First-principles data

GGA-PBEsol gives layered hexagonal (held flat) GaN with Sc on 25% of the cation sites (clamped to the wurtzite phase's (0001) plane at +2% biaxial strain, one quasi-random Ga36Sc12N48 cell) (remark: not checked against measurements) a cell parameter a of 3.334 Å and a c-axis lattice constant of 4.727 Å. r²SCAN+rVV10 gives wurtzite GaN:Zn (6.25% of cation sites) with compensating N vacancies (2.08% of N sites) (no applied stress, one SQS realization with cell contents Ga45Zn3N47) (remark: not checked against measurements) a cell parameter a of 3.189 Å and a c-axis lattice constant of 5.188 Å. r²SCAN+rVV10 gives sphalerite-type GaN with 4.17% Mg occupancy of the cation sites and 4.17% O occupancy of the anion sites (no applied stress, one SQS realization with cell contents Ga46Mg2N46O2) (remark: not checked against measurements) a cell parameter a of 4.496 Å. r²SCAN+rVV10 gives a (110) superlattice of rock-salt MgO and BeO (5 and 1 cation planes in turn, stress-free, space group Pm, pseudocubic axes a ≤ b) (remark: not checked against measurements) a lattice parameter along the a axis of 4.143 Å, a cell parameter along the b axis of 4.143 Å, a c lattice parameter of 4.214 Å, a cell volume divided by the number of formula units of 18.08 Å^3 and a max. cell-angle deviation from 90° of 1.0 deg. LDA predicts that layered hexagonal GaN alloyed with Sc (41.7% of the cation sublattice), flat layers imposed (lattice-matched in plane to wurtzite (0001), biaxially strained by -3%, one SQS supercell (Ga28Sc20N48)) (remark: not checked against measurements) has a cell parameter a of 3.204 Å and a c-axis lattice constant of 4.933 Å. r²SCAN+rVV10 gives Al-substituted rutile TiO2 (12-f.u. supercell, 4 Al_Ti, 2 oxygen vacancies) (one quasi-random cell, stress-free, space group Pm, the ideal rutile cell's axes a ≤ b) (remark: not checked against measurements) a lattice parameter along the a axis of 4.532 Å, a cell parameter along the b axis of 4.532 Å, a c lattice parameter of 2.935 Å, a cell volume divided by the number of formula units of 30.10 Å^3 and a max. cell-angle deviation from 90° of 2.9 deg. r²SCAN+rVV10 gives anatase TiO2 with 1 Sn for Ti in 8 formula units ((101) film at -2% biaxial strain, space group Cm, the ideal anatase cell's axes) (remark: not checked against measurements) a lattice parameter along the a axis of 3.833 Å, a cell parameter along the b axis of 3.716 Å, a c lattice parameter of 9.621 Å, a cell volume divided by the number of formula units of 34.24 Å^3 and a max. cell-angle deviation from 90° of 2.4 deg. r²SCAN+rVV10 gives layered hexagonal GaN alloyed with Y (25% of the cation sublattice), flat layers imposed (no applied stress, one SQS realization with cell contents Ga36Y12N48) (remark: not checked against measurements) a cell parameter a of 3.478 Å and a c-axis lattice constant of 4.764 Å. GGA-PBEsol gives lithium and gallium co-doped ZnO, rocksalt phase, at 4.17% and 4.17% of the cation sites, respectively (no applied stress, one SQS realization with cell contents Zn44Li2Ga2O48) (remark: not checked against measurements) a cell parameter a of 4.257 Å. r²SCAN+rVV10 predicts that zinc blende AlN doped with 25% Yb on the cation sites (no applied stress, one SQS realization with cell contents Al36Yb12N48) (remark: not checked against measurements) has a cell parameter a of 4.556 Å. r²SCAN predicts that L10 ZnPd (P4/mmm) has a unit-cell edge length a of 2.8838 Å and a c lattice constant of 3.3491 Å. Experiment gives it a = 2.899, c = 3.346 Å (diffraction). r²SCAN+rVV10 gives rutile TiO2 ((101) film clamped to the lattice of MoO2, space group P1, the ideal rutile cell's axes) (remark: not checked against measurements) a lattice parameter along the a axis of 4.635 Å, a cell parameter along the b axis of 4.848 Å, a c lattice parameter of 2.924 Å, a cell volume divided by the number of formula units of 32.82 Å^3 and a max. cell-angle deviation from 90° of 2.5 deg.